formula & symmetry & case & observed & functional & result \\
\hline
monoclinic AlB3N3P & Cm & -1% uniaxial strain along [001] & - & LDA & lattice constant a 19.83 Å; b lattice parameter 2.674 Å; cell length c 5.125 Å; calculated density 3.316 g cm⁻³; mean nearest-neighbour distance 1.623 Å; minimum first-shell coordination distance d_min of N 1.483 Å \\
trigonal Ba3NiGe5O14 & P321 & - & - & PBE+U & lattice constant a 8.576 Å; cell length c 5.359 Å \\
orthorhombic FeVO4 (iron vanadium oxide) & Cmcm & - & a = 5.628, b = 8.272, c = 6.112 Å (on the paper's own axes); FeVO4 (P-1): density = 3650 kg/m³ & PBEsol & lattice constant a 5.618 Å; b lattice parameter 8.200 Å; cell length c 6.099 Å; calculated density 4.037 g cm⁻³; mean nearest-neighbour distance 1.749 Å \\
orthorhombic IrNiGe2 (iridium nickel germanide) & Pmn2_1 & +1% biaxial strain in the (001) plane & - & PBE & lattice constant a 3.669 Å; b lattice parameter 5.442 Å; cell length c 6.071 Å; calculated density 10.86 g cm⁻³; mean nearest-neighbour distance 2.434 Å; minimum first-shell coordination distance d_min of Ir 2.435 Å \\